FeGeK$_{2}$Te$_{4}$ (space group #121), uniaxial strain ∥ [001]: +1%; WC; maximum atom-resolved spin moment 3.150 μ_B
Cu$_{2}$O$_{6}$SiSn (space group #25); HSE (remark: not the ground state); maximum atom-resolved spin moment 0.773 μ_B
HfPtS$_{6}$V (space group #156); HSE; maximum atom-resolved spin moment 1.186 μ_B
Cl$_{5}$CoFSn (space group #1), external pressure of 1 GPa; HSE; maximum atom-resolved spin moment 2.689 μ_B
F$_{4}$FeLi (space group #65), uniaxial strain ∥ [100]: -0.8%; r²SCANh; maximum atom-resolved spin moment 4.187 μ_B; energy relative to the unstrained structure 0.394 meV per atom; uniaxial stress (tension positive) -1.504 GPa
CaI$_{6}$MgV (space group #149); TM; maximum atom-resolved spin moment 2.590 μ_B
Cu$_{2}$MnSe$_{4}$Si (space group #121); rMGGAC; maximum atom-resolved spin moment 4.453 μ_B
AgAlMnTe$_{3}$ (space group #8); r²SCAN (remark: not the ground state); maximum atom-resolved spin moment 4.509 μ_B
FeGa$_{2}$Te$_{4}$ (space group #111), uniaxial strain ∥ [001]: -2.4%; r²SCAN (remark: not the ground state); maximum atom-resolved spin moment 3.399 μ_B
CaMnO$_{8}$Se$_{2}$ (space group #12), at the lattice parameters of CaMnS$_{2}$O$_{8}$; GGA-PBEsol; maximum atom-resolved spin moment 4.154 μ_B
BiFe$_{2}$O$_{8}$Sb (space group #71); TASK; maximum atom-resolved spin moment 4.259 μ_B
IrLi$_{4}$O$_{4}$ (space group #12); r²SCAN (remark: not the ground state); maximum atom-resolved spin moment 1.389 μ_B
Cr$_{2}$MnSe$_{4}$ (space group #2), (001) in-plane biaxial strain of -1%; HSE; maximum atom-resolved spin moment 4.344 μ_B
MgMn3STe3 (space group Amm2); PBEsol0 (remark: not the ground state); maximum atom-resolved spin moment 4.561 μ_B
AcCuTeO₆ (space group #149), +3.6% shear, axes [11-20] and [0001]; r²SCAN; maximum atom-resolved spin moment 1.030 μ_B; energy relative to the unstrained structure 3.423 meV per atom; σ$_{shear}$ 2.227 GPa
MgMn₃SeSTe₂ (space group #6), fixed MgCd₃SeSTe₂ cell; mBJ; maximum atom-resolved spin moment 4.345 μ_B
CoF$_{6}$Pt (space group #148), (10$\bar{1}$0) in-plane biaxial strain of -0.8%; r²SCAN; maximum atom-resolved spin moment 2.687 μ_B; energy relative to the unstrained structure 0.426 meV per atom; average of the two in-plane principal stresses (tension taken as positive) -0.693 GPa
FeVF6 (space group Fm-3m), on the lattice of FeNbF6; LDA+U; maximum atom-resolved spin moment 4.360 μ_B
FeO (space group #36), at the lattice parameters of CoO; HSEsol; maximum atom-resolved spin moment 3.541 μ_B; vs expt.: FeO (Fm-3m): ordered moment = 4.03 μB (for Fe, for the composition Fe₀.₉₉O, at 8 K, by neutron diffraction, on a powder)
NaTbO2 (space group I41/amd), +0.5% biaxial strain in the (001) plane; r²SCAN; maximum atom-resolved spin moment 5.883 μ_B; energy relative to the unstrained structure 0.516 meV per atom; average of the two in-plane principal stresses (tension taken as positive) 1.193 GPa
Mo$_{2}$S$_{5}$SeV (space group #156), at the lattice parameters of WMo$_{2}$S$_{5}$Se; HSE06+D3(BJ); maximum atom-resolved spin moment 1.036 μ_B
Ag$_{2}$MnS$_{4}$Sn (space group #121); HSE; maximum atom-resolved spin moment 4.495 μ_B
alpha-O; rVV10+SOC; maximum atom-resolved spin moment 0.809 μ_B; maximum absolute m$_{orb}$ over all atomic sites 0.001 μ_B
NiO$_{8}$Re$_{2}$ (space group #164), (0001) in-plane biaxial strain of +3%; GGA-PBEsol; maximum atom-resolved spin moment 1.629 μ_B
Cl$_{5}$CoCs$_{2}$F (space group #107); LDA+U; maximum atom-resolved spin moment 2.533 μ_B
Rb2VCl3F (space group Immm), +0.8% uniaxial strain along [001]; r²SCAN+D3(BJ) (remark: not the ground state); maximum atom-resolved spin moment 2.396 μ_B; energy relative to the unstrained structure 0.277 meV per atom; uniaxial stress (tension positive) 0.443 GPa
Na2MoBr6 (space group R-3), -3% uniaxial strain along [11-20]; HISS; maximum atom-resolved spin moment 1.691 μ_B
MnO$_{8}$Sn$_{2}$Ti (space group #71); HSE; maximum atom-resolved spin moment 2.986 μ_B
GdCuO2 (space group P63/mmc), -3% biaxial strain in the (0001) plane; DD-r²SCANH; maximum atom-resolved spin moment 6.937 μ_B
MoO$_{6}$Y$_{3}$ (space group #148); PBEsol+SOC; maximum atom-resolved spin moment 0.033 μ_B
BaMnSO (space group P21/m), +2% biaxial strain in the (010) plane; r²SCAN+rVV10; maximum atom-resolved spin moment 3.883 μ_B; energy relative to the unstrained structure 7.513 meV per atom; average of the two in-plane principal stresses (tension taken as positive) 2.885 GPa
CuC4N2H4Cl2 (space group C2/m); r²SCAN+D3(BJ); maximum atom-resolved spin moment 0.608 μ_B